Relaxed structures from a DFT study of H on O's site in HfO2 (Pca21)

They can include metastable forms and reference structures, such as a clean host or a free molecule. Learned potentials proposed many of the starting structures, and made any amorphous part.

A periodic cell (HHf64O127, charge -4, atomic moments summing to 0.8 μB), relaxed in r2SCAN with forces of up to 0.12 eV/Å left:
192
Lattice="0 10.0601 10.1175 0 10.0601 -10.1175 -10.4923 10.0601 0" pbc="T T T"
O -3.813 14.9 -8.858
O -6.431 15.282 -8.866
O -1.165 10.257 -8.848
O -1.877 12.933 -8.296
O -7.144 17.918 -8.286
Hf -0.129 8.925 -7.58
Hf -2.757 11.264 -7.591
Hf -5.399 13.928 -7.6
Hf -8.031 16.273 -7.589
O -1.411 10.248 -6.32
O -4.066 14.918 -6.333
O -1.505 15.234 -6.296
O -6.659 15.287 -6.346
O -9.276 19.955 -6.301
O -0.693 7.906 -5.783
O -3.333 12.239 -5.801
O -5.946 12.921 -5.797
O -8.571 17.28 -5.783
O -3.337 17.282 -5.79
O -5.957 17.959 -5.775
O -0.709 12.881 -5.715
O -8.582 22.233 -5.559
Hf -2.45 8.897 -5.057
Hf -5.065 11.229 -5.067
Hf -7.693 13.927 -5.081
Hf -10.322 16.278 -5.068
Hf -5.062 16.29 -5.071
Hf -7.694 18.991 -5.08
Hf -2.447 13.894 -5.033
Hf -10.333 21.279 -4.992
O -1.203 5.212 -3.803
O -3.833 9.878 -3.781
O -1.23 10.231 -3.768
O -6.44 10.282 -3.775
O -9.078 14.907 -3.832
O -3.829 14.925 -3.819
O -6.455 15.297 -3.839
O -1.218 15.269 -3.793
O -9.074 19.897 -3.762
O -3.814 19.93 -3.783
O -6.447 20.311 -3.786
O -9.095 24.922 -3.799
O -1.916 7.869 -3.276
O -4.517 12.266 -3.304
O -7.166 12.933 -3.301
O -9.796 17.263 -3.275
O -4.533 17.272 -3.25
O -7.146 17.947 -3.284
O -1.931 12.91 -3.209
O -1.905 17.957 -3.248
O -9.833 22.245 -3.152
O -7.165 22.973 -3.15
Hf -5.403 13.943 -2.592
Hf -8.039 16.276 -2.579
Hf -0.173 3.85 -2.533
Hf -2.797 6.208 -2.51
Hf -5.426 8.907 -2.49
Hf -0.173 8.88 -2.51
Hf -8.034 11.247 -2.535
Hf -2.831 11.236 -2.482
Hf -0.165 13.931 -2.543
Hf -2.772 16.265 -2.546
Hf -5.434 18.942 -2.504
Hf -8.046 21.3 -2.498
O -1.416 5.199 -1.271
O -6.717 10.254 -1.254
O -9.274 14.916 -1.318
O -4.03 14.919 -1.301
O -6.646 15.302 -1.312
O -1.401 15.296 -1.264
O -4.051 19.943 -1.261
O -9.277 24.967 -1.269
O -4.094 9.926 -1.224
O -1.446 10.253 -1.245
O -9.331 19.936 -1.235
O -6.694 20.272 -1.234
O -5.93 12.929 -0.898
O -0.737 7.864 -0.771
O -8.599 12.277 -0.795
O -8.557 17.281 -0.837
O -0.693 2.847 -0.732
O -3.325 7.224 -0.718
O -5.953 7.869 -0.734
O -3.341 12.263 -0.694
O -0.692 12.937 -0.701
O -3.319 17.278 -0.734
O -5.943 17.934 -0.706
O -0.693 17.949 -0.721
O -8.557 22.298 -0.687
O -3.309 22.298 -0.701
O -5.928 22.982 -0.687
O -8.555 27.327 -0.706
Hf -7.66 13.926 -0.071
Hf -2.4 3.844 0.042
Hf -5.065 6.207 -0.015
Hf -2.45 8.905 0.029
Hf -10.268 11.258 0.042
Hf -2.44 13.933 -0.002
Hf -5.06 16.245 0.011
Hf -10.291 16.272 -0.024
Hf -2.437 18.945 0.012
Hf -10.304 21.31 0.016
Hf -5.069 21.286 0.016
Hf -7.681 23.986 -0.009
Hf -10.292 26.34 -0.009
Hf -7.683 8.91 0.051
Hf -5.151 11.357 0.123
Hf -7.722 18.867 0.098
O -6.316 10.077 1.217
O -9.071 14.896 1.197
O -3.788 14.953 1.216
O -6.472 15.214 1.23
O -1.189 5.289 1.272
O -9.02 9.938 1.29
O -3.752 9.912 1.295
O -1.139 10.232 1.279
O -1.176 15.291 1.262
O -9.004 20.03 1.267
O -3.789 19.953 1.265
O -6.407 20.306 1.291
O -9.055 24.981 1.253
O -6.895 12.603 1.379
O -9.653 17.468 1.535
O -4.513 7.209 1.788
O -1.892 7.888 1.809
O -9.738 12.291 1.835
O -1.888 12.93 1.803
O -4.512 17.273 1.799
O -1.889 17.952 1.805
O -9.767 22.332 1.818
O -4.523 22.302 1.812
O -7.15 22.998 1.807
O -9.769 27.353 1.8
O -4.475 12.267 1.878
O -7.104 17.921 1.85
Hf -2.765 6.193 2.522
Hf -5.374 8.878 2.545
Hf -0.128 8.854 2.545
Hf -0.157 13.934 2.525
Hf -2.786 16.256 2.514
Hf -8.011 21.32 2.539
Hf -2.763 11.256 2.553
Hf -5.582 13.894 2.61
Hf -8.091 16.123 2.623
Hf -5.409 18.928 2.551
Hf -0.046 3.997 2.67
Hf -8.047 11.512 2.686
H -9.986 15.906 3.062
O -4.006 9.869 3.808
O -6.636 10.275 3.78
O -1.388 10.274 3.809
O -3.982 14.873 3.775
O -1.393 15.301 3.789
O -6.481 15.473 3.813
O -4.016 19.945 3.796
O -9.275 19.975 3.783
O -6.65 20.335 3.806
O -9.28 24.981 3.778
O -0.716 7.88 4.288
O -0.701 12.934 4.327
O -3.311 17.274 4.319
O -8.583 17.357 4.286
O -8.579 22.319 4.331
O -3.297 12.215 4.383
O -5.936 12.898 4.38
O -5.888 18.027 4.407
Hf -7.714 13.998 4.934
Hf -10.223 16.132 4.949
Hf -2.454 13.932 5.045
Hf -2.402 8.876 5.052
Hf -5.05 11.217 5.078
Hf -5.032 16.273 5.064
Hf -7.679 18.946 5.064
Hf -10.319 21.301 5.052
O -1.184 10.246 6.329
O -3.824 14.914 6.32
O -6.461 15.294 6.317
O -9.064 19.945 6.32
O -9.787 22.307 6.84
O -4.533 12.23 6.891
O -1.917 12.917 6.865
O -9.756 17.263 6.884
O -4.53 17.281 6.904
O -7.159 17.963 6.868
Hf -0.146 8.871 7.589
Hf -2.784 11.236 7.602
Hf -5.455 13.909 7.579
Hf -8.048 16.266 7.565
O -4.045 14.911 8.846
O -6.659 15.277 8.848
O -1.423 10.242 8.861
O -9.301 19.948 8.862

A periodic cell (HHf64O127, charge -5), relaxed in r2SCAN:
192
Lattice="0 10.0601 10.1175 0 10.0601 -10.1175 -10.4923 10.0601 0" pbc="T T T"
O -3.808 14.906 -8.853
O -6.426 15.3 -8.863
O -1.156 10.247 -8.845
O -9.025 19.963 -8.824
O -1.895 12.907 -8.327
O -7.14 17.943 -8.309
Hf -0.15 8.909 -7.576
Hf -2.755 11.279 -7.583
Hf -5.394 13.937 -7.6
Hf -8.018 16.282 -7.588
O -1.42 10.236 -6.324
O -4.038 14.907 -6.323
O -1.451 15.219 -6.29
O -6.645 15.291 -6.341
O -9.281 19.919 -6.302
O -0.71 7.891 -5.791
O -3.339 12.234 -5.78
O -5.946 12.918 -5.797
O -8.565 17.274 -5.785
O -3.34 17.276 -5.783
O -5.952 17.945 -5.797
O -0.737 12.863 -5.707
O -8.617 22.282 -5.738
Hf -2.457 8.895 -5.06
Hf -5.07 11.234 -5.059
Hf -7.678 13.94 -5.067
Hf -10.32 16.277 -5.073
Hf -5.047 16.284 -5.066
Hf -7.69 18.97 -5.059
Hf -2.428 13.903 -5.03
Hf -10.304 21.304 -5.016
O -1.205 5.223 -3.806
O -3.837 9.868 -3.787
O -1.227 10.228 -3.78
O -6.449 10.301 -3.769
O -9.081 14.907 -3.841
O -3.842 14.907 -3.796
O -6.438 15.287 -3.822
O -1.246 15.274 -3.766
O -9.06 19.902 -3.768
O -3.841 19.956 -3.773
O -6.448 20.315 -3.787
O -9.169 24.799 -3.669
O -1.923 7.871 -3.285
O -4.526 12.243 -3.268
O -7.159 12.942 -3.265
O -9.789 17.271 -3.301
O -4.525 17.277 -3.253
O -7.131 17.934 -3.3
O -1.934 12.898 -3.206
O -1.93 17.979 -3.185
O -9.835 22.22 -3.173
O -7.165 22.962 -3.179
Hf -8.027 16.262 -2.588
Hf -0.178 3.866 -2.539
Hf -2.8 6.212 -2.508
Hf -5.427 8.896 -2.516
Hf -0.165 8.884 -2.52
Hf -2.801 11.215 -2.499
Hf -8.038 11.256 -2.52
Hf -5.401 13.926 -2.545
Hf -0.186 13.912 -2.513
Hf -2.769 16.259 -2.535
Hf -5.437 18.954 -2.507
Hf -8.048 21.308 -2.484
O -1.418 5.194 -1.281
O -6.682 10.25 -1.253
O -9.267 14.9 -1.336
O -4.027 14.909 -1.268
O -6.648 15.283 -1.306
O -4.053 19.943 -1.253
O -4.06 9.9 -1.245
O -1.432 10.242 -1.235
O -1.407 15.286 -1.241
O -9.338 19.928 -1.229
O -6.694 20.271 -1.227
O -9.286 24.977 -1.229
O -8.551 17.275 -0.899
O -0.689 2.852 -0.751
O -0.74 7.844 -0.808
O -5.921 12.9 -0.799
O -3.316 7.221 -0.706
O -5.939 7.896 -0.712
O -3.314 12.244 -0.713
O -8.558 12.26 -0.742
O -0.693 12.916 -0.664
O -3.308 17.271 -0.711
O -5.942 17.927 -0.726
O -0.687 17.956 -0.717
O -8.565 22.314 -0.7
O -3.322 22.312 -0.716
O -5.94 22.98 -0.692
O -8.572 27.354 -0.732
Hf -5.056 6.211 -0.012
Hf -7.689 8.891 0.01
Hf -5.073 11.263 0.036
Hf -7.664 13.942 -0.009
Hf -2.426 13.91 0.015
Hf -10.278 16.26 -0.04
Hf -5.064 16.264 0.011
Hf -2.435 18.956 0.005
Hf -5.076 21.286 0.025
Hf -7.693 24.002 -0.017
Hf -10.282 26.347 -0.004
Hf -2.39 3.843 0.059
Hf -2.378 8.873 0.067
Hf -10.278 11.297 0.059
Hf -7.753 18.837 0.111
Hf -10.299 21.275 0.064
O -9.049 14.971 1.161
O -6.385 15.191 1.205
O -1.173 5.277 1.263
O -3.771 9.873 1.282
O -6.386 10.203 1.266
O -1.136 10.214 1.316
O -3.779 14.924 1.263
O -1.173 15.291 1.27
O -3.776 19.959 1.27
O -8.947 20.075 1.265
O -6.385 20.318 1.309
O -9.043 25 1.267
O -9.591 17.535 1.393
O -7.049 12.806 1.649
O -4.497 7.212 1.802
O -1.837 7.863 1.847
O -4.473 12.248 1.801
O -9.716 12.287 1.81
O -1.892 12.921 1.829
O -4.496 17.274 1.803
O -7.074 17.916 1.801
O -1.885 17.951 1.803
O -4.53 22.309 1.818
O -9.756 22.366 1.817
O -7.146 23.023 1.811
O -9.762 27.351 1.811
Hf -2.724 6.176 2.536
Hf -5.384 8.881 2.535
Hf -2.742 11.211 2.55
Hf -5.423 13.922 2.54
Hf -0.152 13.944 2.528
Hf -2.772 16.273 2.522
Hf -5.429 18.923 2.548
Hf -8.047 11.315 2.576
Hf -8.018 21.348 2.561
Hf -0.023 8.668 2.734
Hf -8.168 16.198 2.697
Hf -10.425 14.126 2.756
H -8.385 14.209 3.122
O -4.051 9.896 3.802
O -6.659 10.246 3.798
O -3.965 14.879 3.788
O -1.394 15.311 3.794
O -6.469 15.409 3.751
O -4.045 19.935 3.806
O -9.339 20.132 3.776
O -6.679 20.315 3.825
O -9.271 24.994 3.774
O -1.435 10.271 3.859
O -8.838 17.729 3.948
O -5.994 12.911 4.268
O -0.705 12.958 4.334
O -3.341 17.279 4.319
O -0.79 7.892 4.442
O -3.328 12.245 4.351
O -5.972 17.973 4.388
O -8.581 22.367 4.364
Hf -7.812 14.106 4.973
Hf -10.187 16.18 4.988
Hf -5.064 16.252 5.05
Hf -2.452 8.892 5.092
Hf -5.096 11.277 5.057
Hf -2.454 13.935 5.052
Hf -7.703 18.953 5.091
Hf -10.352 21.333 5.075
O -3.826 14.921 6.317
O -6.452 15.274 6.318
O -9.077 19.967 6.323
O -1.203 10.266 6.36
O -1.916 12.912 6.849
O -9.74 17.312 6.833
O -4.536 12.257 6.858
O -4.54 17.272 6.894
O -7.148 17.993 6.871
O -9.779 22.317 6.879
Hf -8.078 16.233 7.473
Hf -0.157 8.885 7.595
Hf -2.796 11.242 7.607
Hf -5.46 13.915 7.587
O -4.048 14.92 8.846
O -6.663 15.287 8.841
O -1.432 10.255 8.872
O -9.296 19.963 8.87

A periodic cell (HHf32O63, charge -5), relaxed in r2SCAN with forces of up to 0.11 eV/Å left:
96
Lattice="10.4923 0 0 5.2462 -10.0601 0 5.2462 0 -10.1175" pbc="T T T"
Hf 15.899 -8.828 -10.087
Hf 18.64 -6.238 -10.082
Hf 10.735 -8.834 -9.984
Hf 13.276 -1.251 -9.991
Hf 8.052 -1.155 -10.04
O 11.918 -5.197 -8.997
O 17.201 -5.19 -8.907
O 14.562 -4.888 -8.944
O 14.653 -9.914 -8.813
O 19.854 -9.889 -8.792
O 9.325 -4.788 -8.844
O 6.769 -0.132 -8.78
O 11.998 -0.093 -8.832
O 13.926 -7.301 -8.652
O 11.27 -2.697 -8.507
O 16.539 -7.817 -8.365
O 8.64 -7.194 -8.284
O 5.973 -2.861 -8.298
O 8.59 -2.187 -8.287
O 11.293 -7.859 -8.213
O 13.835 -2.189 -8.236
Hf 15.54 -6.186 -7.7
Hf 18.223 -8.842 -7.565
Hf 7.742 -3.886 -7.608
Hf 5.074 -1.216 -7.523
Hf 10.363 -1.186 -7.531
Hf 13.072 -8.688 -7.436
Hf 10.537 -6.022 -7.426
Hf 12.786 -4.027 -7.4
H 12.526 -6.012 -6.924
O 6.507 -5.295 -6.392
O 14.498 -4.834 -6.355
O 14.263 -9.984 -6.301
O 9.064 -9.854 -6.275
O 14.749 -7.54 -6.338
O 9.07 -4.87 -6.313
O 6.424 -0.221 -6.262
O 11.691 -0.154 -6.302
O 7.15 -2.895 -5.793
O 9.751 -2.204 -5.791
O 7.114 -7.871 -5.75
O 9.82 -7.19 -5.691
O 12.381 -2.836 -5.716
O 4.528 -2.168 -5.715
O 12.414 -7.986 -5.566
Hf 8.04 -6.201 -5.075
Hf 5.414 -3.941 -5.083
Hf 10.682 -3.913 -5.125
Hf 8.014 -1.194 -5.059
Hf 10.659 -8.909 -5.011
Hf 15.828 -8.69 -4.969
Hf 13.475 -6.246 -5.043
Hf 13.254 -1.159 -5.024
O 9.251 -9.856 -3.751
O 14.485 -9.821 -3.761
O 11.867 -5.255 -3.836
O 6.671 -5.166 -3.845
O 9.243 -4.844 -3.827
O 14.402 -4.646 -3.77
O 11.862 -0.188 -3.76
O 6.635 -0.225 -3.744
O 5.939 -2.841 -3.256
O 8.588 -2.151 -3.252
O 11.141 -7.947 -3.174
O 8.525 -7.193 -3.244
O 11.19 -2.835 -3.163
O 3.279 -2.101 -3.185
O 5.941 -7.954 -3.117
O 13.706 -7.168 -3.082
Hf 5.014 -6.198 -2.67
Hf 10.341 -6.185 -2.597
Hf 7.699 -3.837 -2.577
Hf 7.68 -8.897 -2.491
Hf 12.912 -8.91 -2.46
Hf 12.896 -3.855 -2.532
Hf 5.05 -1.185 -2.499
Hf 10.301 -1.137 -2.494
O 6.473 -5.203 -1.375
O 11.699 -5.202 -1.299
O 3.84 -4.851 -1.264
O 9.11 -4.795 -1.333
O 9.042 -9.861 -1.209
O 14.263 -9.925 -1.209
O 1.184 -0.183 -1.198
O 6.384 -0.165 -1.217
O 9.828 -7.181 -0.834
O 7.184 -2.84 -0.801
O 7.176 -7.878 -0.726
O 12.43 -7.882 -0.672
O 4.577 -7.235 -0.694
O 1.939 -2.842 -0.665
O 4.533 -2.179 -0.735
O 9.799 -2.173 -0.68
Hf 8.052 -6.158 -0.112
Hf 5.445 -3.863 -0.037
Hf 10.688 -3.855 -0.016

A periodic cell (HHf32O63, charge -4, atomic moments summing to 0.7 μB), relaxed in r2SCAN with forces of up to 0.18 eV/Å left:
96
Lattice="10.4923 0 0 5.2462 -10.0601 0 5.2462 0 -10.1175" pbc="T T T"
Hf 10.665 -8.884 -10.068
Hf 15.891 -8.868 -10.053
Hf 18.569 -6.218 -10.083
Hf 15.901 -3.892 -10.102
Hf 8.063 -1.213 -10.088
Hf 13.236 -1.287 -10.009
O 11.886 -5.223 -8.964
O 17.18 -5.208 -8.874
O 14.543 -4.949 -8.901
O 9.307 -4.788 -8.868
O 12.01 -0.077 -8.852
O 14.626 -9.992 -8.83
O 19.838 -9.894 -8.82
O 6.717 -0.191 -8.846
O 11.333 -2.648 -8.647
O 13.926 -7.39 -8.511
O 11.252 -7.88 -8.309
O 16.489 -7.832 -8.308
O 8.616 -7.178 -8.307
O 5.978 -2.873 -8.31
O 8.603 -2.217 -8.298
O 13.867 -2.208 -8.284
Hf 12.935 -8.882 -7.566
Hf 18.227 -8.826 -7.579
Hf 15.515 -6.199 -7.567
Hf 7.735 -3.908 -7.598
Hf 5.055 -1.227 -7.563
Hf 10.481 -6.059 -7.461
Hf 10.383 -1.292 -7.521
Hf 12.793 -3.998 -7.429
H 12.686 -5.987 -7.035
O 6.491 -5.263 -6.356
O 9.067 -9.861 -6.313
O 14.307 -9.861 -6.297
O 9.039 -4.895 -6.32
O 14.49 -4.696 -6.339
O 6.458 -0.227 -6.318
O 11.661 -0.104 -6.34
O 12.306 -2.636 -5.923
O 7.137 -7.892 -5.758
O 12.371 -7.934 -5.754
O 14.988 -7.207 -5.836
O 7.151 -2.88 -5.792
O 9.737 -2.178 -5.789
O 9.768 -7.247 -5.727
O 4.553 -2.118 -5.723
Hf 13.201 -6.101 -5.166
Hf 10.755 -3.99 -5.199
Hf 15.859 -8.881 -5.069
Hf 8.034 -6.222 -5.068
Hf 5.42 -3.867 -5.089
Hf 8.05 -1.196 -5.062
Hf 13.264 -1.142 -5.062
Hf 10.672 -8.904 -5.044
O 9.259 -9.863 -3.766
O 14.517 -9.889 -3.773
O 11.834 -5.298 -3.758
O 6.597 -5.246 -3.849
O 9.222 -4.872 -3.816
O 14.47 -4.834 -3.815
O 6.65 -0.226 -3.771
O 11.876 -0.192 -3.797
O 5.921 -7.894 -3.265
O 5.932 -2.871 -3.268
O 3.304 -2.182 -3.279
O 8.568 -2.197 -3.263
O 11.163 -7.936 -3.225
O 8.53 -7.223 -3.239
O 13.79 -7.239 -3.205
O 11.224 -2.856 -3.235
Hf 5 -6.225 -2.571
Hf 10.304 -6.205 -2.57
Hf 7.691 -3.901 -2.599
Hf 12.896 -3.872 -2.555
Hf 7.662 -8.903 -2.52
Hf 12.921 -8.903 -2.483
Hf 5.053 -1.186 -2.531
Hf 10.288 -1.22 -2.509
O 6.448 -5.251 -1.346
O 11.674 -5.223 -1.264
O 3.814 -4.877 -1.283
O 9.064 -4.855 -1.293
O 1.154 -0.198 -1.253
O 9.01 -9.898 -1.242
O 14.246 -9.942 -1.223
O 6.356 -0.176 -1.234
O 7.176 -2.871 -0.858
O 9.794 -7.232 -0.795
O 4.502 -2.222 -0.795
O 7.144 -7.901 -0.75
O 12.412 -7.882 -0.693
O 4.543 -7.237 -0.737
O 1.914 -2.873 -0.709
O 9.784 -2.215 -0.706
Hf 5.449 -3.878 -0.059
Hf 8.051 -6.226 -0.034

A periodic cell (HHf32O63, charge -4, atomic moments summing to 0.7 μB), relaxed in r2SCAN with forces of up to 0.21 eV/Å left:
96
Lattice="10.4923 0 0 5.2462 -10.0601 0 5.2462 0 -10.1175" pbc="T T T"
Hf 18.56 -6.211 -10.061
Hf 15.885 -3.884 -10.085
Hf 8.043 -1.198 -10.075
Hf 10.646 -8.869 -10.045
Hf 15.878 -8.853 -10.043
Hf 13.21 -1.284 -9.983
O 11.877 -5.196 -8.955
O 17.166 -5.203 -8.856
O 14.531 -4.936 -8.883
O 14.597 -9.968 -8.817
O 19.819 -9.89 -8.801
O 9.29 -4.774 -8.848
O 6.697 -0.185 -8.827
O 11.986 -0.062 -8.836
O 11.326 -2.623 -8.631
O 13.908 -7.369 -8.487
O 11.241 -7.872 -8.295
O 16.472 -7.827 -8.29
O 8.602 -7.183 -8.303
O 5.958 -2.869 -8.287
O 8.583 -2.202 -8.283
O 13.844 -2.197 -8.25
Hf 12.92 -8.871 -7.553
Hf 18.217 -8.822 -7.564
Hf 15.503 -6.193 -7.552
Hf 7.721 -3.899 -7.582
Hf 10.351 -1.267 -7.518
Hf 5.044 -1.218 -7.545
Hf 10.487 -6.038 -7.417
Hf 12.781 -3.981 -7.418
H 12.647 -5.987 -7.024
O 9.057 -9.856 -6.293
O 14.296 -9.852 -6.283
O 6.472 -5.252 -6.34
O 9.022 -4.89 -6.302
O 14.457 -4.703 -6.319
O 6.448 -0.223 -6.302
O 11.655 -0.123 -6.321
O 12.321 -2.673 -5.852
O 14.976 -7.204 -5.819
O 7.143 -2.875 -5.771
O 9.729 -2.166 -5.779
O 7.12 -7.889 -5.747
O 12.356 -7.932 -5.737
O 9.745 -7.249 -5.707
O 4.545 -2.111 -5.704
Hf 10.739 -3.98 -5.179
Hf 15.847 -8.881 -5.053
Hf 8.02 -6.22 -5.051
Hf 13.182 -6.103 -5.147
Hf 5.403 -3.861 -5.074
Hf 10.656 -8.902 -5.028
Hf 8.037 -1.19 -5.046
Hf 13.251 -1.139 -5.037
O 14.503 -9.879 -3.754
O 6.583 -5.237 -3.834
O 9.21 -4.864 -3.8
O 14.46 -4.819 -3.797
O 6.638 -0.214 -3.753
O 11.863 -0.182 -3.776
O 9.248 -9.855 -3.747
O 11.832 -5.265 -3.741
O 5.906 -7.883 -3.254
O 5.916 -2.862 -3.255
O 11.151 -7.917 -3.214
O 8.513 -7.211 -3.218
O 13.77 -7.224 -3.201
O 11.203 -2.843 -3.192
O 3.289 -2.167 -3.247
O 8.552 -2.188 -3.248
Hf 4.985 -6.214 -2.561
Hf 10.293 -6.193 -2.553
Hf 7.673 -3.891 -2.585
Hf 7.646 -8.891 -2.501
Hf 12.908 -8.892 -2.467
Hf 12.882 -3.858 -2.529
Hf 5.041 -1.179 -2.511
Hf 10.266 -1.208 -2.481
O 6.43 -5.241 -1.333
O 3.801 -4.866 -1.264
O 9.046 -4.842 -1.277
O 8.993 -9.884 -1.226
O 14.219 -9.936 -1.203
O 11.657 -5.212 -1.247
O 1.135 -0.185 -1.232
O 6.337 -0.162 -1.218
O 9.778 -7.218 -0.779
O 7.155 -2.859 -0.847
O 4.486 -2.207 -0.772
O 7.128 -7.889 -0.73
O 12.393 -7.868 -0.681
O 4.525 -7.232 -0.733
O 1.899 -2.864 -0.682
O 9.763 -2.203 -0.674
Hf 8.034 -6.213 -0.017
Hf 5.429 -3.871 -0.041

A periodic cell (HHf32O63, charge -4, atomic moments summing to 0.8 μB), relaxed in r2SCAN with forces of up to 0.13 eV/Å left:
96
Lattice="10.4923 0 0 5.2462 -10.0601 0 5.2462 0 -10.1175" pbc="T T T"
Hf 10.668 -8.886 -10.054
Hf 18.553 -6.208 -10.073
Hf 15.898 -3.897 -10.102
Hf 8.038 -1.199 -10.057
Hf 15.838 -8.794 -9.992
Hf 13.227 -1.256 -9.999
O 11.887 -5.257 -8.931
O 17.167 -5.188 -8.9
O 14.493 -4.932 -8.889
O 9.292 -4.779 -8.86
O 14.629 -10.031 -8.842
O 19.822 -9.885 -8.806
O 6.712 -0.156 -8.818
O 11.984 -0.082 -8.82
O 14.02 -7.511 -8.691
O 11.315 -2.68 -8.588
O 11.245 -7.868 -8.279
O 8.614 -7.172 -8.288
O 5.951 -2.862 -8.304
O 8.579 -2.223 -8.278
O 13.849 -2.198 -8.259
O 16.481 -7.836 -8.241
Hf 18.222 -8.831 -7.563
Hf 7.693 -3.912 -7.598
Hf 10.358 -1.251 -7.554
Hf 12.924 -8.759 -7.497
Hf 15.368 -6.226 -7.499
Hf 10.43 -6.062 -7.481
Hf 12.84 -3.987 -7.481
Hf 5.07 -1.203 -7.548
O 6.457 -5.271 -6.352
O 9.075 -9.867 -6.294
O 14.332 -9.855 -6.302
H 11.908 -5.283 -6.26
O 9.005 -4.888 -6.324
O 14.466 -4.658 -6.279
O 6.47 -0.219 -6.297
O 11.701 -0.196 -6.313
O 7.156 -2.877 -5.775
O 12.384 -2.79 -5.81
O 9.755 -2.186 -5.789
O 7.16 -7.936 -5.732
O 9.783 -7.237 -5.717
O 15.048 -7.243 -5.727
O 4.575 -2.107 -5.707
O 12.39 -7.976 -5.642
Hf 10.723 -3.99 -5.218
Hf 8.014 -6.229 -5.073
Hf 13.306 -6.187 -5.144
Hf 5.433 -3.866 -5.064
Hf 8.054 -1.183 -5.062
Hf 10.656 -8.919 -5.018
Hf 15.9 -8.945 -5.035
Hf 13.282 -1.183 -5.043
O 14.521 -9.903 -3.761
O 11.864 -5.257 -3.828
O 6.609 -5.247 -3.83
O 9.221 -4.862 -3.834
O 14.498 -4.853 -3.787
O 11.893 -0.211 -3.772
O 9.262 -9.878 -3.745
O 6.65 -0.233 -3.743
O 8.562 -2.194 -3.256
O 5.924 -7.912 -3.244
O 11.163 -7.925 -3.213
O 13.797 -7.25 -3.173
O 8.527 -7.218 -3.249
O 5.929 -2.869 -3.236
O 11.203 -2.862 -3.205
O 3.31 -2.189 -3.245
Hf 10.311 -6.191 -2.605
Hf 7.685 -3.884 -2.587
Hf 7.669 -8.9 -2.508
Hf 12.897 -8.904 -2.453
Hf 5.012 -6.24 -2.541
Hf 12.899 -3.875 -2.547
Hf 5.056 -1.18 -2.485
Hf 10.285 -1.229 -2.483
O 6.449 -5.237 -1.324
O 11.673 -5.222 -1.296
O 3.809 -4.875 -1.27
O 9.071 -4.834 -1.302
O 8.987 -9.894 -1.222
O 14.238 -9.931 -1.205
O 1.143 -0.195 -1.232
O 6.334 -0.15 -1.196
O 9.794 -7.205 -0.861
O 7.122 -7.884 -0.761
O 7.168 -2.857 -0.827
O 4.496 -2.222 -0.758
O 12.395 -7.873 -0.658
O 4.539 -7.231 -0.707
O 1.902 -2.873 -0.701
O 9.771 -2.204 -0.678
Hf 8.056 -6.22 -0.065
Hf 5.436 -3.875 -0.039

A periodic cell (HHf32O63, charge -4, net moment 1 μB), relaxed in HSE06 with forces of up to 0.10 eV/Å left:
96
Lattice="10.4923 0 0 5.2462 -10.0601 0 5.2462 0 -10.1175" pbc="T T T"
Hf 10.683 -8.892 -10.054
Hf 18.575 -6.212 -10.064
Hf 15.921 -3.883 -10.106
Hf 15.85 -8.778 -9.975
Hf 13.237 -1.258 -9.986
Hf 8.055 -1.182 -10.036
O 11.906 -5.236 -8.923
O 17.177 -5.186 -8.893
O 14.494 -4.913 -8.882
O 9.454 -0.022 -8.879
O 19.851 -9.887 -8.799
O 9.32 -4.788 -8.844
O 6.744 -0.12 -8.808
O 12.027 -0.06 -8.812
O 14.087 -7.55 -8.731
O 11.375 -2.647 -8.62
O 11.24 -7.846 -8.276
O 8.637 -7.169 -8.28
O 5.982 -2.848 -8.319
O 8.608 -2.235 -8.279
O 16.506 -7.827 -8.221
O 13.895 -2.204 -8.248
Hf 7.708 -3.911 -7.592
Hf 10.39 -1.246 -7.554
Hf 18.248 -8.821 -7.547
Hf 15.378 -6.229 -7.504
Hf 12.888 -3.999 -7.509
Hf 5.111 -1.187 -7.544
Hf 12.931 -8.636 -7.43
Hf 10.459 -6.078 -7.443
H 10.966 -4.173 -7.095
O 9.088 -9.869 -6.288
O 14.341 -9.842 -6.327
O 6.459 -5.268 -6.344
O 9.011 -4.89 -6.306
O 14.476 -4.644 -6.3
O 6.483 -0.176 -6.288
O 11.712 -0.175 -6.308
O 12.377 -2.757 -5.855
O 7.158 -2.862 -5.786
O 9.762 -2.174 -5.797
O 7.156 -7.927 -5.719
O 9.768 -7.259 -5.73
O 15.012 -7.232 -5.738
O 4.592 -2.095 -5.7
O 12.381 -7.952 -5.576
Hf 13.234 -6.123 -5.197
Hf 10.752 -3.987 -5.176
Hf 8.018 -6.226 -5.062
Hf 5.44 -3.856 -5.057
Hf 8.066 -1.17 -5.076
Hf 13.285 -1.18 -5.05
Hf 10.647 -8.925 -4.994
Hf 15.893 -8.926 -5.044
O 14.515 -9.89 -3.766
O 11.876 -5.251 -3.808
O 6.617 -5.237 -3.823
O 9.242 -4.85 -3.826
O 14.491 -4.845 -3.8
O 11.884 -0.212 -3.773
O 9.251 -9.872 -3.739
O 6.648 -0.235 -3.737
O 3.312 -2.182 -3.26
O 8.571 -2.184 -3.269
O 5.922 -7.909 -3.25
O 11.15 -7.934 -3.188
O 8.53 -7.206 -3.243
O 5.934 -2.868 -3.23
O 11.205 -2.874 -3.223
O 13.785 -7.228 -3.142
Hf 10.323 -6.186 -2.595
Hf 7.695 -3.873 -2.584
Hf 7.67 -8.9 -2.51
Hf 5.004 -6.241 -2.548
Hf 12.921 -3.866 -2.537
Hf 5.063 -1.172 -2.476
Hf 10.292 -1.22 -2.492
Hf 12.902 -8.897 -2.447
O 6.462 -5.237 -1.318
O 11.69 -5.214 -1.289
O 3.828 -4.869 -1.263
O 9.084 -4.829 -1.297
O 8.991 -9.889 -1.227
O 14.25 -9.932 -1.202
O 1.152 -0.19 -1.234
O 6.346 -0.147 -1.184
O 9.805 -7.187 -0.86
O 7.131 -7.877 -0.764
O 7.182 -2.851 -0.837
O 4.501 -2.23 -0.772
O 4.557 -7.225 -0.7
O 1.915 -2.862 -0.708
O 9.781 -2.199 -0.689
O 12.406 -7.871 -0.646
Hf 8.07 -6.22 -0.073
Hf 5.447 -3.871 -0.045
